Calculated properties

Sc2Co3Si in P63/mmc, No. 194 / GGA-PBEsol / bulk modulus: 171 GPa
Ta3Fe2Au in P4/mmm, No. 123 / PET-OMat-S (machine-learned potential) / bulk modulus: 206 GPa
GaB2NP2 in P3m1, No. 156, lattice parameters set to GaB2NAs2 values / SevenNet-0 (machine-learned potential) / bulk modulus: 55 GPa
Sc6ZrSnO2 in Cm / MACE-MPA-0 (machine-learned potential) / bulk modulus: 85 GPa
Y2Pt3PdZn2 in P3m1, No. 156 / r2SCAN meta-GGA / bulk modulus: 129 GPa
Cd3Zn2S3Te2 in I-4m2, No. 119 / Stillinger-Weber (force field) / bulk modulus: 65 GPa
Pd2AuIn in P4/mmm, No. 123 / r2SCAN meta-GGA / bulk modulus: 155 GPa
Cu7Sb in Fm-3m / r2SCAN meta-GGA / bulk modulus: 137 GPa
CrZn in P4/nmm / r2SCAN meta-GGA / bulk modulus: 160 GPa
Ce5P4S in Immm, No. 71 / PET-OMat-S (machine-learned potential) / bulk modulus: 69 GPa
Zr3B2 in P4/mbm / HSE06 hybrid DFT / bulk modulus: 154 GPa
Lu3Co2Zn in P4/mmm, No. 123 / PET-OMat-S (machine-learned potential) / bulk modulus: 74 GPa
K2CdSnBr6 in R3, No. 146 / AM05 / bulk modulus: 22 GPa
Li3LuAs2 in P-3m1, No. 164 / HSE06 hybrid DFT / bulk modulus: 60 GPa
MgCoIrSn in F-43m, No. 216, lattice parameters set to MgRuIrSn values / r2SCAN meta-GGA / bulk modulus: 129 GPa
Ba3CaSe4 in P4/mmm, No. 123 / r2SCAN meta-GGA / bulk modulus: 41 GPa
Hg6S2SeTe3 in P3m1, No. 156 / Stillinger-Weber (force field) / bulk modulus: 49 GPa
Ba3ScFe2O9 in P-3m1, No. 164 / CHGNet 0.3.0 (machine-learned potential) / bulk modulus: 102 GPa
V6SnSi in Pm-3, No. 200 / SevenNet-0 (machine-learned potential) / bulk modulus: 165 GPa
cadmium selenide (CdSe) in R-3m, No. 166, lattice parameters set to CdTe values / PET-OMat-S+D3(BJ) (machine-learned potential) / bulk modulus: 7 GPa [lab value: unstrained CdSe (wurtzite, P63mc): bulk modulus 53 GPa]
Ga2SeS in P21/m / PET-OMAD-S+D3(BJ) (machine-learned potential) / bulk modulus: 40 GPa
Zr3Au2 in I4/mmm / r2SCAN meta-GGA / bulk modulus: 118 GPa
SiSn in P-4m2, No. 115 / r2SCAN meta-GGA / bulk modulus: 63 GPa
sulfur (S) in I4/mmm, No. 139 / rVV10 / bulk modulus: 28 GPa [lab value: S (orthorhombic, Fddd): bulk modulus 7.7 GPa]